DFT (r2SCAN) run on NbLiN2 in P63/mmc, hexagonal finished: enthalpy of formation = -1.07 eV atom⁻¹
DFT (r2SCAN) run on Fe17Ti3 in I4/mcm, tetragonal finished: magnetic moment = 2.20 μB/atom
hybrid DFT (HSE06) run on PtLa2H3O2 in C2/m, monoclinic finished: theoretical energy gap = 0.43 eV
DFT (PBE) run on C15 Ni2Pr (remark: 4f moments left out) finished: magnetic moment = 0.00 μB/atom
DFT (r2SCAN) run on tetragonal barium peroxide, spin polarisation off finished: volume = 16.6 Å^3/atom; vs measured: BaO2 (I4/mmm): volume = 16.33 Å³/atom (diffraction)
r²SCAN+rVV10 run on Cs3I3O7 in P1, triclinic finished: theoretical smallest valence-to-conduction band separation at the same k-point = 2.47 eV
r²SCAN+rVV10 run on Ga4NiGd in Cmcm, orthorhombic finished: volume = 16.8 Å^3/atom
r²SCAN+U+rVV10 run on molybdenum(II) chloride in P-1, triclinic finished: D_calc = 3.67 g/cm³, E_compound − E_competing phases = 181 meV/atom; vs measured: MoCl2 (Cmce): density = 3.714 g/cm³ (given as specific gravity)
DFT (r2SCAN) run on Al3ErC3 in P63/mmc, hexagonal (remark: 4f levels left out) finished: theoretical energy gap = 0.25 eV
constrained RPA (on r²SCAN's bands without spin) run on CrRb2F5 in P4/mmm, tetragonal, bands: r2scan finished: constrained-RPA on-site interaction U for the frontier d manifold = 7.4 eV, cRPA Hund's coupling J for the frontier d bands = 0.55 eV, U_cRPA/W for the frontier d states = 13.33, ratio (cost of electron transfer between two ions)/(orbital broadening by hopping) = 18.50
PBE+U run on WCrFeO6 in P-421m, tetragonal finished: magnetic moment = 0.00 μB/atom
DFT (r2SCAN) run on Ni2Ru(CN)6 in P-31m finished: enthalpy of formation = 0.24 eV atom⁻¹
DFT (r2SCAN) run on ZnBa2O2I2 in C2/m, monoclinic finished: magnetic moment = 0.00 μB/atom
DFT (r2SCAN) run on NbNaSe2 in P63/mmc, hexagonal finished: enthalpy of formation = -1.18 eV atom⁻¹
DFT (r2SCAN) run on In2SbAs in P-4m2 finished: D_calc = 5.57 g/cm³, E_compound − E_competing phases = 25 meV/atom, cohesive energy per atom = 2.85 eV atom⁻¹, DOS at the Fermi level = 0.00 per eV per atom
r²SCAN+rVV10 run on CsPS3 in R3 finished: volume = 32.0 Å^3/atom